Simulation summary

formula	space group	lab value	functional	remark	atomic volume [Å^3/atom]
hexagonal CaAuSb	P6_3mc	CaAuSb (P63/mmc): volume 23.85 Å³/atom (diffraction)	PET-OMAD-S (machine-learned potential)	-	23.7
SnZn2HgS4	P-42m	-	PET-OMat-S (machine-learned potential)	-	25.0
In2Ga4Te3Se3	Cm	-	rev-vdW-DF2	-	29.3
monoclinic MoW6Al	C2/m	-	PET-MAD-S 1.6 (machine-learned potential)	-	15.7
triclinic Hf3ZrFe4Cu2	P1	-	r²SCAN+rVV10	-	15.0
orthorhombic TlPbBr3	Cmcm	-	HSE	-	36.2
rhombohedral HfS2	R-3m	-	rVV10	-	23.1
D03 Fe3Co	-	-	MACE-MPA-0 (machine-learned potential)	-	11.8
monoclinic Cd3PbSnSe2Te3	C2	-	PET-OMAD-S (machine-learned potential)	-	27.0
cubic Ta4Pt4Al3In	P-43m	-	r²SCAN	-	18.8
cubic Li2PtAl	F-43m	volume 13.47 Å³/atom (diffraction)	PET-MAD-S 1.6 (machine-learned potential)	-	13.6
ZrMnRh2	Fm-3m	-	GGA-PBEsol	-	15.4
orthorhombic AgCu2GaS4	Pmn2_1	-	SevenNet-0 (machine-learned potential)	-	19.8
chalcopyrite CdGeP2	I-42d	volume 22.15 Å³/atom (diffraction)	MACE-MPA-0 (machine-learned potential)	-	23.2
orthorhombic ScPd4ZnIn2	Immm	-	MACE-MPA-0 (machine-learned potential)	doubtful: it relaxed to a cell whose proportions differ from the given one's by over 8%	17.0
monoclinic Cs2K2Zn4SbP3	Cm	-	PET-MAD-S 1.6 (machine-learned potential)	-	27.9
cubic Cu4I3Cl	P-43m	-	r²SCAN	-	25.2
Mo3Ni	Pm-3n	-	GGA-PBEsol	-	14.1
triclinic Ag2Si4BiAs5	P1	-	r²SCAN	-	23.7
hexagonal Nb2CoAl3	P6_3/mmc	-	MACE-MPA-0 (machine-learned potential)	-	15.0
orthorhombic MgH2OCl2	Pnma	-	HSE	-	15.6
half-Heusler TmNiSb	-	volume 20.26 Å³/atom (diffraction)	PET-OMat-S (machine-learned potential)	-	20.7
Rb4PtP2	C2/m	-	MACE-MPA-0 (machine-learned potential)	-	39.0
tetragonal Cd5S4Se	I-4	-	SevenNet-0+D3(BJ) (machine-learned potential)	-	25.9